RbMnFe2Cl8 in C2/m by hybrid DFT (HSE06) → magnitude of the largest Mn magnetic moment within atomic spheres 4.54 μ_B, magnitude of the largest Fe magnetic moment within atomic spheres 4.04 μ_B, magnitude of the largest Cl magnetic moment within atomic spheres 0.18 μ_B
Ba<sub>2</sub>Ni in C2/m by r²SCAN+rVV10 → principal component of the electric field gradient at the nickel site 1.21 ×10²¹ V/m², asymmetry parameter η of the Ni EFG tensor 0.19, modulus of the nickel nuclear quadrupole coupling e²Qq/h 4.74 MHz, Ni NQR frequency ν<sub>NQR</sub> (highest line) 2.39 MHz
Ca<sub>2</sub>MnO<sub>4</sub> in Cmce by DFT (r2SCAN) → Néel transition temperature 74 K, mean-field estimate of the ordering temperature 172 K, θ<sub>CW</sub> -204 K, spin wave (SW) bandwidth W<sub>SW</sub> 32 meV, highest magnon speed 13 km/s, minimum spin-wave velocity 0.72 km/s; vs experimental value: Ca2MnO4 (K2NiF4 type): Néel temperature = 114 K
Cu<sub>2</sub>SiTe<sub>3</sub> in Cc, copper self-interstitial (Cu<sub>i</sub>) by hybrid DFT (HSE06) (remark: further charges may be stable) → transition level ε(+1/−1) measured from the VBM 0.79 eV, transition level ε(+1/−1) measured down from the CBM 0.08 eV
CaRh<sub>3</sub>Cu<sub>2</sub> in P6/mmm by r²SCAN + SOC → μ<sub>orb</sub> of Rh (spins ∥ c) 0.049 μ_B, m<sub>L</sub>(Rh) with spins along the a direction 0.066 μ_B
MoGe<sub>2</sub> in Pnma, conduction electrons by r²SCAN + SOC (remark: The undoped crystal's own electrons and holes change the coefficient by 10 μV/K or more up to 10²⁰ per cm³ at 300 K, up to 10²⁰ at 600 K and up to 10²¹ at 900 K, and the second set's often at heavier doping and lower temperature too. Those values, of which some even have their sign reversed, hang on the overlap, and on giving electrons and holes the same relaxation time) → thermopower S with 1e+19 carriers/cm³ at 600 K 1 μV/K, thermopower S with 1e+20 carriers/cm³ at 600 K -4 μV/K
benitoite-type BaSi<sub>4</sub>O<sub>9</sub>, nitrogen incorporated on the oxygen sublattice (NO), 6k site at (0.4, 0.26, 0.25) by r²SCAN with HSE06 band edges → transition level ε(+1/0) measured from the VBM 0.40 eV
Ba<sub>5</sub>Bi<sub>2</sub>OTe in P4/mmm, conduction electrons by HSE06 + SOC → thermopower S with 1e+18 carriers/cm³ at room temperature -322 μV/K, thermopower S with 1e+19 carriers/cm³ at room temperature -147 μV/K, thermopower S with 1e+20 carriers/cm³ at room temperature -46 μV/K
LiNbO3-type LiOsO3 in R3c by r²SCAN + SOC → μ<sub>orb</sub> of Os (spins ∥ c) -0.045 μ_B, m<sub>L</sub>(Os) with spins along the a direction -0.058 μ_B
Ga<sub>3</sub>AlN<sub>4</sub> in Cm, gallium self-interstitial (Ga<sub>i</sub>), in the growth regime where the defect forms most readily by r²SCAN with HSE06 band edges → formation energy at the VBM for charge state +3 0.35 eV, formation energy at the VBM for charge state +2 3.01 eV, formation energy at the VBM for charge state +1 5.38 eV
AuAlS<sub>2</sub> in R-3m by GW (G0W0@r²SCAN) → computed band-gap energy 2.95 eV
Ba<sub>2</sub>AuAl<sub>4</sub>Ge<sub>3</sub> in P-4m2 by DFT (r2SCAN) → principal component of the electric field gradient at the gold site -24.5 ×10²¹ V/m², asymmetry parameter η of the Au EFG tensor 0.00
CaP<sub>4</sub>O<sub>11</sub> in Cmce, vacant oxygen site (VO), 16g site at (0.13, 0.15, 0.6) by r²SCAN with HSE06 band edges (remark: further charges may be stable) → transition level ε(+2/0) measured from the VBM 1.56 eV, transition level ε(+2/0) measured down from the CBM 5.84 eV
CsCa(CO<sub>3</sub>)F in P-62m, at a temperature of 300 K by DFT (r2SCAN) → 50% quantile of the κ<sub>L</sub>-weighted phonon frequency distribution 54 cm^-1
AgAu<sub>2</sub>Zn<sub>2</sub> in P4/mbm by DFT (r2SCAN) → principal component of the electric field gradient at the gold site 7.89 ×10²¹ V/m², asymmetry parameter η of the Au EFG tensor 0.01, modulus of the gold nuclear quadrupole coupling e²Qq/h 104 MHz, Au NQR frequency ν<sub>NQR</sub> (highest line) 52.2 MHz
ThNBr in P4/nmm, thulium incorporated on the thorium sublattice (TmTh), in the growth regime where the defect forms most readily by r²SCAN+rVV10 with HSE06 band edges → formation energy at the VBM for charge state +2 -0.12 eV
I-42d ZnGeP2(101) on I-42d CuGaS2(101), fit 2 by r²SCAN+rVV10 with HSE06 band edges (remark: this method missed its lab check) → E<sub>v</sub>(film) - E<sub>v</sub>(substrate) 0.49 eV, E<sub>c</sub>(film) - E<sub>c</sub>(substrate) 0.18 eV
delafossite CuScO<sub>2</sub> in R-3m by GW (G0W0@r²SCAN) → computed band-gap energy 3.84 eV; vs experimental value: optical gap = 3.88 eV (3-layer polytype, powder, UV-vis absorption spectra)
Mn<sub>3</sub>In<sub>2</sub>O<sub>8</sub> in P-1 by r²SCAN+U → Bader volume averaged over Mn sites 7.3 Å3, Bader volume averaged over In sites 12.9 Å3, Bader volume averaged over O sites 12.6 Å3
NiPt<sub>3</sub> in Pnma by DFT (r2SCAN) → principal component of the electric field gradient at the nickel site -0.66 ×10²¹ V/m², asymmetry parameter η of the Ni EFG tensor 0.74, modulus of the nickel nuclear quadrupole coupling e²Qq/h 2.60 MHz, Ni NQR frequency ν<sub>NQR</sub> (highest line) 1.41 MHz
WMo<sub>3</sub>Te<sub>6</sub>Se<sub>2</sub> in P-6m2, conduction electrons by r²SCAN + SOC (remark: The undoped crystal's own electrons and holes change the coefficient by 10 μV/K or more up to 10¹⁸ per cm³ at 600 K and up to 10¹⁹ at 900 K, and the second set's often at heavier doping and lower temperature too. Those values hang on the gap, and on giving electrons and holes the same relaxation time. r2SCAN usually makes a gap too narrow) → peak τ-scaled power factor σS²/τ at room temperature 3.9 ×10¹⁰ W/(m K² s)
BaBi2Nb2O9 in I4/mmm, electrons by HSE06 + SOC → thermopower S with 1e+18 carriers/cm³ at room temperature -507 μV/K, thermopower S with 1e+19 carriers/cm³ at room temperature -313 μV/K, thermopower S with 1e+20 carriers/cm³ at room temperature -152 μV/K, thermopower S with 1e+21 carriers/cm³ at room temperature -45 μV/K
ZrBrCl2 in Amm2 by r²SCAN+rVV10 shifted to the HSE06 gap → absorption coefficient at 589 nm from direct transitions 22 per μm
CaF2 in Fm-3m, V on Ca's site by r²SCAN with HSE06 band edges → transition level ε(+3/+2) measured from the VBM 1.53 eV, transition level ε(+3/+2) measured down from the CBM 7.92 eV, transition level ε(+2/+1) measured from the VBM 2.42 eV, transition level ε(+2/+1) measured down from the CBM 7.03 eV, transition level ε(+1/0) measured from the VBM 5.64 eV, transition level ε(+1/0) measured down from the CBM 3.80 eV
SrAgAu2Ga in I-4m2 by DFT (r2SCAN) → principal component of the electric field gradient at the gold site -20.2 ×10²¹ V/m², asymmetry parameter η of the Au EFG tensor 0.31, modulus of the gold nuclear quadrupole coupling e²Qq/h 267 MHz, Au NQR frequency ν<sub>NQR</sub> (highest line) 136 MHz
CdIn<sub>4</sub>As<sub>4</sub>Se in R3m, hole carriers by r²SCAN + SOC (remark: The undoped crystal's own electrons and holes change the coefficient by 10 μV/K or more up to 10¹⁸ per cm³ at 300 K, up to 10¹⁹ at 600 K and up to 10²⁰ at 900 K, and the second set's often at heavier doping and lower temperature too. Those values, of which some even have their sign reversed, hang on the gap, and on giving electrons and holes the same relaxation time. r2SCAN usually makes a gap too narrow. HSE06 gives these bands a gap of 0.35 eV) → thermopower S with 1e+19 carriers/cm³ at 900 K 20 μV/K
NaIrIn5 in P4/mmm by DFT (r2SCAN) → principal component of the electric field gradient at the iridium site 2.20 ×10²¹ V/m², asymmetry parameter η of the Ir EFG tensor 0.00
Hf6IrSn2 in P-62m by DFT (r2SCAN) → principal component of the electric field gradient at the iridium site 46.6 ×10²¹ V/m², asymmetry parameter η of the Ir EFG tensor 0.00, modulus of the iridium nuclear quadrupole coupling e²Qq/h 919 MHz, Ir NQR frequency ν<sub>NQR</sub> (highest line) 459 MHz
Y<sub>3</sub>AuS in Pnma by r²SCAN+rVV10 → principal component of the electric field gradient at the gold site -22.3 ×10²¹ V/m², asymmetry parameter η of the Au EFG tensor 0.82, modulus of the gold nuclear quadrupole coupling e²Qq/h 295 MHz, Au NQR frequency ν<sub>NQR</sub> (highest line) 163 MHz
PbI<sub>2</sub>/BiClTe bilayer by HSE06 with a spin-orbit shift → computed band gap E<sub>g</sub> of the bottom layer 1.337 eV, computed band gap E<sub>g</sub> of the top layer 2.450 eV
Li<sub>6</sub>IrO<sub>6</sub> in R-3 by DFT (r2SCAN) → asymmetry parameter η of the Li EFG tensor 0.50, principal component of the electric field gradient at the iridium site 0.59 ×10²¹ V/m², asymmetry parameter η of the Ir EFG tensor 0.00
BaYAgTe<sub>3</sub> in Cmcm by HSE06 + SOC → thermoelectric power of the undoped crystal parallel to the b axis at 600 K 11 μV/K